DFT results

## 1T-TiS₂ (#164)
BEEF-vdW results
computed minimum direct band gap: 0.47 eV

## orthorhombic I3 K1 O13 V2 (#46)
PBE+D3 results
unit-cell parameter a: 13.848 Å
b-axis length: 10.309 Å
unit-cell edge length c: 7.962 Å
lab value: a = 14.136, b = 10.201, c = 8.064 Å (293 K, diffraction, on the paper's own axes)

## CsCl-type LaAg (#221)
GGA-PBE results
formation energy from the elements: -0.27 eV/atom

## CsH2PO4 (P21/m), on the r2SCAN structure
AFQMC results
remark: in a supercell of 16 atoms, carried to the infinite crystal by the RPA
atomic volume: 14.1 Å3/atom
lab value: volume = 14.67 Å³/atom (diffraction)

## β-pyrochlore CsOs₂O₆
r²SCAN+rVV10 results
Os spin magnetic moment ms: 0.64 Bohr magnetons

## gamma-Sn₃N₄
OFR2 results
second-order elastic constant C33: 267 GPa
second-order elastic constant C44: 130 GPa
second-order elastic constant C66: 130 GPa

## tetragonal Ce1 Ru2 Si2 (#139)
PET-OMat, Reuss's bound at 300 K, on a structure that the potential relaxed and DFT didn't results
bulk modulus: 132 GPa

## stibnite Sb₂S₃
HSE results
computed E_gap: 1.96 eV
lab value: band gap = 1.7 eV (orthorhombic stibnite, single crystal, optical absorption)

## A-type La₂O₃
vdW-DF-cx results
second-order elastic constant C33: 131 GPa
second-order elastic constant C44: 67.0 GPa
second-order elastic constant C66: 41.7 GPa

## orthorhombic Ba3 Se7 Th1 (#44), using the r2SCAN-rVV10 relaxed structure
DD-RSH-CAM with spin-orbit coupling results
computed E_gap: 2.12 eV

## calcite-type MgCO₃
RPBE results
ε_inf: 2.71

## CdCr₂Se₄ spinel, based on the r2SCAN crystal structure
r²SCAN with independent particles and r²SCAN's gap results
ε_inf: 10.0
lab value: electronic permittivity = 11 (spinel, 295 K)

## rhombohedral Co1 O3 Ti1 (#148)
HSEsol results
remark: without LO-TO splitting
maximum zone-center phonon frequency (no LO-TO splitting): 723 cm⁻¹
lab value: highest zone-centre phonon = 693 cm⁻¹ (ilmenite, single crystal, 300 K, polarized Raman scattering)

## layered perovskite Nd₂Ti₂O₇
r²SCAN0 results
ε_inf: 4.47

## monoclinic Cd1 Cs1 In1 Te3 (#15)
LAK results
unit-cell parameter a: 12.958 Å
b-axis length: 12.959 Å
unit-cell edge length c: 24.947 Å
∠(a, c): 97.54 degrees

## orthorhombic Cu1 K2 Nb1 S4 (#70)
GGA-PBE results
formation energy from the elements: -1.08 eV/atom

## thiospinel CuV₂S₄
OFR2 results
longitudinal sound velocity: 6.02 km/s
transverse speed of sound: 2.93 km/s
θD: 385 K

## orthorhombic Al₂W₃O₁₂
revPBE+D3 results
remark: D3 may have made this false
maximum Gamma-point phonon wavenumber with the LO-TO correction: 1031 cm⁻¹

## cubic Cu3 Li1 S4 Ti1 (#215), based on the r2SCAN crystal structure
r²SCAN with independent particles and HSE06's gap, where absorption reaches 1 per μm results
remark: by direct transitions alone, 0.47 eV above the indirect gap
computed optical band gap: 3.05 eV
lab value: band gap = 2.23 eV (powder, diffuse reflectance)

## tetragonal Au2 Tm1 (#139)
revTPSS results
formation energy from the elements: -0.86 eV/atom

## α-NaVO3 (C2/c)
optB88-vdW results
formation energy from the elements: -2.53 eV/atom
lab value: formation enthalpy = -1147.7 kJ/mol (298 K)

## orthorhombic Ba2 Gd1 In1 Te5 (#36)
r²SCAN+rVV10 results
computed E_gap: 1.05 eV

## α-Cr₂O₃
optB86b-vdW results
Cr spin magnetic moment ms: 2.19 Bohr magnetons
lab value: ordered moment = 2.76 μB (corundum, for Cr, extrapolated to 0 K)

## clinopyroxene CaFeSi₂O₆
BLYP, Reuss's bound, as under hydrostatic pressure results
bulk modulus: 88 GPa
lab value: bulk modulus = 117 GPa (monoclinic clinopyroxene, single crystal, 300 K, single-crystal XRD in diamond anvil cell)

## Na2WO4 (Fd-3m)
vdW-DF2 results
unit-cell parameter a: 9.258 Å
lab value: a = 9.13 Å (298 K, time-of-flight neutron powder diffraction)

## matlockite-type BaClF (#129)
LDA results
unit-cell parameter a: 4.282 Å
unit-cell edge length c: 7.042 Å
lab value: a = 4.391 Å (PbFCl type)

## Sm-211 (BaSm₂CuO₅)
r²SCANh results
remark: 4f moments left out
Cu spin magnetic moment ms: 0.68 Bohr magnetons

## gamma-Ag₂WO₄ (#227)
HSE06+D3 results
remark: D3 may have made this false
computed minimum direct band gap: 3.35 eV
lab value: band gap = 3.21 eV (powder, diffuse reflectance)

## chalcopyrite AgAlSe₂
AM05 results
computed E_gap: 1.14 eV
lab value: band gap = 2.55 eV (chalcopyrite)

## alpha-P4S3 (Pnma)
revPBE results
remark: it relaxed far from the starting structure
formation energy from the elements: -0.20 eV/atom
lab value: formation enthalpy = -224.2 kJ/mol (298 K)

## Bi2WO6 (Pca21)
SCAN results
atomic volume: 13.7 Å3/atom
lab value: volume = 13.53 Å³/atom (296 K, diffraction)

## tetragonal O4 P1 Yb1 (#141)
revPBE results
Yb spin magnetic moment ms: 0.79 Bohr magnetons